DFT results

revTPSS run on Al4P2AsSb (Pmm2, no. 25), under an applied pressure of 2 GPa finished: mean atomic volume = 23 Å³/atom
PBE run on Ga2AlN3 (I-4m2, no. 119) finished: mean atomic volume = 11 Å³/atom
PBE run on TlCl (Pm-3m) finished: mean atomic volume = 29 Å³/atom; vs experiment: volume = 29.68 Å³/atom (diffraction)
r²SCAN+D3(BJ) run on NbPtTe4 (P2/m, no. 10) finished: mean atomic volume = 27 Å³/atom
PET-MAD-S 1.6 (machine-learned potential) run on Cu2AuAg (Pmm2, no. 25), +1% (001) biaxial strain finished: mean atomic volume = 15 Å³/atom
PET-OMAD-S (machine-learned potential) run on CdSn3S2Se2 (R-3m, no. 166), -0.5% (0001) biaxial strain finished: mean atomic volume = 24 Å³/atom
PBEsol run on RuIr (P-6m2, no. 187) finished: mean atomic volume = 14 Å³/atom
PW91 run on ordered Ta0.5Nb0.5W (F-43m, no. 216), under an applied pressure of 6 GPa finished: mean atomic volume = 17 Å³/atom